Simulation summary

1. La2Co3 (Cmce): GGA-PBE volume per atom 19 Å3/atom [experimental value: volume 19.59 Å³/atom (diffraction)]
2. ZrRuSi (P-62m), under biaxial strain of -1% in the (0001) plane: PET-OMAD-S (machine-learned potential) volume per atom 15 Å3/atom [experimental value: unstrained ZrRuSi (P-62m): volume 15.78 Å³/atom (diffraction)]
3. CsCl-type ScRu: PET-MAD-S 1.6 (machine-learned potential) volume per atom 16 Å3/atom [experimental value: volume 16.43 Å³/atom (diffraction)]
4. CoNiGeSi (Pmn2_1): GGA-PBE volume per atom 13 Å3/atom
5. AuSb2GaTe5 (P-3m1): rVV10 volume per atom 30 Å3/atom
6. Ta3Ge2Si4 (C2), -2% uniaxial strain along [100]: GGA-PBE volume per atom 15 Å3/atom
7. NiAs-type nickel antimonide: GGA-PBE volume per atom 18 Å3/atom [experimental value: volume 17.22 Å³/atom (diffraction)]
8. zinc silicon nitride (ZnSiN2) (P3m1), [1-100] axis strained uniaxially by -1.6%: PET-OMAD-S (machine-learned potential) volume per atom 10 Å3/atom
9. TiWO5 (Amm2): PET-MAD-S 1.6 (machine-learned potential) volume per atom 13 Å3/atom
10. CuAgCl2 (P-4m2): PBE+D4 volume per atom 22 Å3/atom
11. BiSb5Te6 (P3m1): PBE+D3(BJ) volume per atom 31 Å3/atom
12. GaN (P63/mmc): GFN1-xTB (tight binding) volume per atom 11 Å3/atom [experimental value: GaN (P63mc): volume 11.52 Å³/atom (diffraction)]
13. zirconium nitride (ZrN) (P6_3/mmc): DFT-LDA volume per atom 12 Å3/atom [experimental value: ZrN (Fm-3m): volume 11.99 Å³/atom (diffraction)]
14. CuAu-ordered InGaSb2, [100] axis strained uniaxially by +2.4%: GGA-PBE volume per atom 34 Å3/atom
15. PbGe2Se3 (P-3m1), -0.8% biaxial strain in the (0001) plane: MACE-MPA-0 (machine-learned potential) volume per atom 25 Å3/atom
16. GeSiS2Se2 (C2), [001] axis strained uniaxially by -0.5%: DFT-LDA volume per atom 23 Å3/atom
17. AlInGa2O6 (R3): GGA-PBEsol volume per atom 10 Å3/atom
18. Cs2ZrF4I2 (P4/mmm): r²SCAN volume per atom 27 Å3/atom
19. Ge3Sn (P-4m2): GGA-PBE volume per atom 27 Å3/atom
20. Ti7NiSi8 (Cm), under biaxial strain of -1.5% in the (001) plane: GGA-PBE volume per atom 15 Å3/atom
21. aluminum arsenide (AlAs), [111] axis strained uniaxially by -1%: GFN1-xTB (tight binding) volume per atom 22 Å3/atom [experimental value: unstrained AlAs (F-43m): volume 22.67 Å³/atom (diffraction)]
22. Zn7S4Se3 (R3m), 43% unlike-species pairs, R3m ordering: DFT-LDA volume per atom 20 Å3/atom
23. InAl2GaO6 (R3): PBE+D3(BJ) volume per atom 10 Å3/atom
24. SnTe (F-43m): GGA-PBEsol volume per atom 44 Å3/atom [experimental value: SnTe (Fm-3m): volume 31.45 Å³/atom (diffraction)]